Computed values

CsFeSi2O6 (P1); r2SCAN+U; energy of formation -2.61 eV/atom
SbCl3F2 (P63/mmc); r2SCAN+D4; volume 26.4 Å³/atom; vs measured: SbCl3F2 (I-4): volume 25.94 Å³/atom (diffraction)
silver aluminum telluride (AgAlTe2) (I-42d); DFT-r2SCAN; energy of formation -0.44 eV/atom
BaZnAl (Pnma); r2SCAN+rVV10; energy of formation -0.23 eV/atom
VNi3Al2 (P-3m1); DFT-r2SCAN; volume 11.8 Å³/atom
tetragonal thallium monoselenide (I4/mcm); DFT-HSE06; energy of formation -0.33 eV/atom; vs measured: formation enthalpy -61.3 kJ/mol (298 K)
WC-type zirconium monosulfide (P-6m2); DFT-PBE; volume 17.9 Å³/atom; vs measured: ZrS (P4/nmm): volume 19.88 Å³/atom (diffraction)
calcium hydroxide (Ca(OH)2) (Pna2_1); r2SCAN+D3; volume 10.3 Å³/atom; vs measured: Ca(OH)2 (P-3m1): volume 11.04 Å³/atom (diffraction)
Rb4N5(N3)I2 (Pmm2); r2SCAN+rVV10; energy of formation -0.54 eV/atom
Cs2SrCaBi2 (P-4m2); r2SCAN+rVV10; density 4.80 g/cm³; energy above competing phases 8 meV/atom; cohesive energy 2.71 eV/atom
vacancy-ordered double perovskite Cs2HfBr6 (Fm-3m); DD-r2SCANH with spin-orbit coupling; computed band gap 5.61 eV
MgMnAl2O6 (R3); DFT-r2SCAN; shear modulus 137 GPa; Young's modulus 343 GPa
NaNdSe2 (P-3m1); r2SCAN+rVV10; energy of formation -1.91 eV/atom
VTcBr6 (P4_2/m); r2SCAN+U+rVV10; largest atomic moment 2.32 μB; magnetisation 0.00 T; lead of parallel spins over the best other order -160 meV per magnetic atom
RbLi2FeF6 (R-3); r2SCAN+U; energy of formation -2.96 eV/atom
PdCuAu (P4/mmm); DFT-r2SCAN (remark: the crystal is unstable); energy given off on taking up solid S 0.94 eV per atom
Li4CuAlGe2 (I-42d); DFT-PBE; density 3.83 g/cm³; energy above competing phases 7 meV/atom; cohesive energy 2.92 eV/atom; states at Fermi level 0.03 per eV per atom
LiCrTe2 (I4_1/amd); DFT-r2SCAN; largest atomic moment 3.36 μB; magnetisation 0.38 T; size of the spin polarisation at Fermi level 55 %; lead of parallel spins over the best other order 23 meV per magnetic atom; vs measured: LiCrTe2 (P-3m1): ordered moment 2.36 μB (for Cr, 4 K, neutron powder diffraction)
Ba4CdZnP4 (Cm); DFT-r2SCAN; electronic permittivity by r2SCAN 8.91
Nb4O5 (Cmmm); DFT-r2SCAN; volume 12.3 Å³/atom; vs measured: Nb4O5 (P42/nmc): volume 11.83 Å³/atom (diffraction)
TiVO4 (Cmc21); r2SCAN+rVV10; density 3.88 g/cm³; energy above competing phases 48 meV/atom; cohesive energy 6.52 eV/atom
LiV2F6 (P-31c); r2SCAN+rVV10; density 3.85 g/cm³; energy above competing phases 12 meV/atom; cohesive energy 5.11 eV/atom; states at Fermi level 0.48 per eV per atom
Sr2MnInO5 (Ima2); DFT-HSE06; narrowing of the HSE06 gap on aligning the spins 1.67 eV; HSE06 gap with parallel spins 1.30 eV
KNbN2 (Fd-3m); DFT-PBE; density 3.03 g/cm³; cohesive energy 5.32 eV/atom
Ca4Ni3C5 (C2/m); DFT-r2SCAN; volume 16.9 Å³/atom
SmGa (Cmcm); DFT-r2SCAN; volume 25.4 Å³/atom
GdThO2N (P-3m1); r2SCAN+rVV10; computed least direct gap 3.27 eV
AgHfF6 (C2/m); DFT-r2SCAN; volume 17.9 Å³/atom
SrMoCl4 (P4/mmm); rev-vdW-DF2; energy of formation -1.78 eV/atom
NpMn2 (Fd-3m); DFT-r2SCAN; computed band gap 0.00 eV
NaZnAs (P-6m2); DFT-r2SCAN; density 4.01 g/cm³; cohesive energy 2.31 eV/atom
Ca6WMoO12 (P-1); DFT-r2SCAN; net moment 0.00 μB/atom